{"formula": "tetragonal β-Bi₂O₃", "xc": "an optimally tuned hybrid with spin-orbit coupling", "calculated band gap [eV]": 2.7, "observed": "band gap = 2.58 eV (β, tetragonal)"}
{"formula": "GaS", "sg": "#166", "xc": "HSE06 hybrid DFT", "calculated band gap [eV]": 2.7, "observed": "GaS (3-layer polytype, R-3m): band gap = 2.55 eV (film, room-temperature photoluminescence)"}
{"formula": "Cu₂Mo₄O₁₃", "sg": "#2", "xc": "r2SCAN meta-GGA", "calculated band gap [eV]": 1.0}
{"formula": "CsRbSiTe₃", "sg": "#14", "xc": "HSE06 hybrid DFT", "calculated band gap [eV]": 1.7}
{"formula": "BaSrPt₂O₆", "sg": "#157", "xc": "HSE06 hybrid DFT", "calculated band gap [eV]": 3.5}
{"formula": "BaSrTe₂", "sg": "#123", "xc": "HSE06 hybrid DFT", "calculated band gap [eV]": 2.4}
{"formula": "Li₂VF₆", "sg": "#2", "xc": "HSE06 hybrid DFT", "calculated band gap [eV]": 2.8}
{"formula": "GeNb6O16", "sg": "Cc", "xc": "r2SCAN meta-GGA", "calculated band gap [eV]": 2.1}
{"formula": "BiHf17Sn6O48", "sg": "P2", "xc": "HSE06 hybrid DFT", "calculated band gap [eV]": 1.8}
{"formula": "Fe₅Co₄Si", "sg": "#65", "xc": "r2SCAN meta-GGA", "calculated band gap [eV]": 0.0}
{"formula": "Sr15AcBiHf15O48", "sg": "P1", "xc": "r²SCAN0", "calculated band gap [eV]": 4.9}
{"formula": "MgSi₂B₁₂", "sg": "#8", "xc": "r2SCAN meta-GGA", "calculated band gap [eV]": 1.1}
{"formula": "Ca₁₆La₇BeSb₈O₄₈", "sg": "#1", "xc": "r²SCANh", "calculated band gap [eV]": 0.0}
{"formula": "Ba₈La₆H₃₂Se", "sg": "#148", "xc": "r²SCAN+rVV10", "calculated band gap [eV]": 2.8}
{"formula": "Rb4AsBr3", "sg": "P21", "xc": "HSE06 hybrid DFT", "calculated band gap [eV]": 1.3}
{"formula": "Ag₁₅CuTa₁₅NbO₄₈", "sg": "#1", "xc": "r²SCANh", "calculated band gap [eV]": 1.8}